AgHF₂ in P6₃/mmc, No. 194 by DFT-PBEsol -> E_f -1.26 eV atom⁻¹
TaOsP in Pnma, No. 62 by BLYP (remark: doubtful: it includes the strain energy of another functional's geometry) -> E_f -0.34 eV atom⁻¹
Hg₇Al in Fm-3m, No. 225 by PET-OMAD-S (machine-learned potential) -> E_f 0.05 eV atom⁻¹
CuWSe₄ in P2/c, No. 13 by DFT-r2SCAN -> E_f -0.15 eV atom⁻¹
SrCoInO6 in P-31c by DFT-PBEsol (remark: doubtful: two programs disagree under PBEsol) -> E_f -1.23 eV atom⁻¹
Co₂PtFe₈ in C2/m, No. 12 by MACE-MPA-0 (machine-learned potential) -> E_f -0.04 eV atom⁻¹
CeZrSbO6 in P312 by SevenNet-l3i5 (machine-learned potential) -> E_f -2.58 eV atom⁻¹
Nb₂WVSe₈ in Cmmm, No. 65 by DFT-r2SCAN -> E_f -0.62 eV atom⁻¹
Cu₂CdTiSe₂Te₂ in Fmm2, No. 42 by PET-MAD-S 1.6 (machine-learned potential) -> E_f -0.55 eV atom⁻¹
HgSnGePAs in Pm by optB86b-vdW -> E_f 0.01 eV atom⁻¹
GaAl4N2As3 in R3m by DFT-r2SCAN -> E_f -0.49 eV atom⁻¹
zeta-Mn₂N by DFT-r2SCAN -> E_f -0.35 eV atom⁻¹
BeCd₃Se₂Te₂ in Pmm2, No. 25 by rSCAN -> E_f -0.59 eV atom⁻¹
Na2GeSSe2 in Cmc21 by r²SCAN+rVV10 (remark: doubtful: it includes the strain energy of another functional's geometry) -> E_f -0.91 eV atom⁻¹
VCo2Ga in Pm-3m by DFT-r2SCAN (remark: doubtful: it includes the strain energy of another functional's geometry) -> E_f -0.25 eV atom⁻¹ [experimental value: VCo2Ga (Fm-3m): formation enthalpy -113 kJ/mol (at 298 K, by direct synthesis calorimetry)]
C26H10N4S4 in P-1 by r²SCAN+D3(BJ) -> E_f 0.13 eV atom⁻¹